Co2Ir2Rh (space group P4/n, #85), 2/2 superlattice / PET-OMat-S (machine-learned potential) / enthalpy of formation: 0.05 eV/atom
PbSnSe2, freestanding sheet, 180°-twisted bilayer, Pb-on-Se stacking / HSE / theoretical E_gap: 0.00 eV
Ba2ZnHgO4 (space group P2_1/m, #11), 2/2 superlattice / GGA-PBEsol / enthalpy of formation: -1.84 eV/atom
ZrPd2Zn (space group P6_3/mmc, #194) / r²SCAN / enthalpy of formation: -0.69 eV/atom
Sr2Fe2Bi2N (space group C2/m, #12) / PET-OMat-S (machine-learned potential) (remark: not the ground state) / ΘD (elastic): 188.5 K
Ir3Co (space group I4/mmm, #139) / HSE (remark: doubtful) / volume: 13.6 Å^3/atom
ZnCdSb2P2 (space group Pm, #6), 1/1 superlattice / AM05 / volume: 21.2 Å^3/atom
HfLi2AgAuHg (space group Pm, #6), 1/1 superlattice / r2SCAN+SOC (remark: doubtful: it includes the strain energy of another functional's geometry) / enthalpy of formation: -0.20 eV/atom
Rb2Pt3S4 (space group Fmmm) / r²SCAN / lattice parameter a: 6.409 Å / b-axis lattice constant: 10.92 Å / c: 13.06 Å / ρ: 6.425 g cm⁻³ / avg. NN distance rNN: 2.626 Å / average bond length from S to its 3 closest atoms: 2.359 Å; vs experiment: a = 6.39, b = 10.84, c = 13.3 Å (diffraction, on the paper's own axes)
Ca2CdZnS4 (space group Pmm2, #25) / r²SCAN / hole effective mass (harmonic mean over directions): 1.614 mₑ
BaAuSn (space group Pnma, #62) / mBEEF (remark: doubtful: it includes the strain energy of another functional's geometry) / enthalpy of formation: -0.82 eV/atom
BaPtGaGe2 (space group I4mm, #107) / DFT-LDA (remark: doubtful: it includes the strain energy of another functional's geometry) / enthalpy of formation: -0.71 eV/atom